DFT results

Calculations on a Si-for-In substitution (site 2 of 2) in B1 Ga4 In2 P7 [Cm] (1 out of 4) with WC (remark: doubtful: it includes the strain energy of another functional's geometry) yield a substitution energy of 0.41 eV.
Calculations on the Ir2 La1 Sb1 Sn1 (100) surface [P4/nmm] (6.6 Å thick) with r2SCAN+SOC yield a density of states within about 0.2 eV of the Fermi level of 0.727 states/eV per atom.
With PBEsol, we obtain for Au1 Ba4 P1 S1 Se1 [Pm] (remark: doubtful: the gap is so narrow that the bands may be inverted) a mean electron effective mass of 1.08 electron masses.
With PBEsol, we obtain for the Ge2 Pd1 Y2 (100) surface [P4/mbm] (10.1 Å thick) a density of states within about 0.2 eV of the Fermi level of 0.590 states/eV per atom.
With HSE06, we obtain for the (10-10) surface of β-Nb2C [P-31m] (20.2 Å film) a work function of 3.48 eV.
Calculations on a neutral Mn-on-Nb antisite defect (site 4 of 5) in Mn1 Nb14 W1 [P4/mmm] (32-atom cell, μi = μi(pure element)) with optB88-vdW (remark: doubtful: it includes the strain energy of another functional's geometry) yield a formation energy of 0.00 eV.
With r²SCAN, we obtain for the Ru1 Sc2 Sn1 (110) surface [P4/mmm] (4.5 Å thick) a density of states within about 0.2 eV of the Fermi level of 0.687 states/eV per atom.
As measured, MgGeO3 (Pbca) has an optical gap of 5.68 eV (polycrystal, 295 K, diffuse reflectance). With TASK, we obtain for ilmenite-type MgGeO3 a theoretical smallest direct gap of 6.297 eV.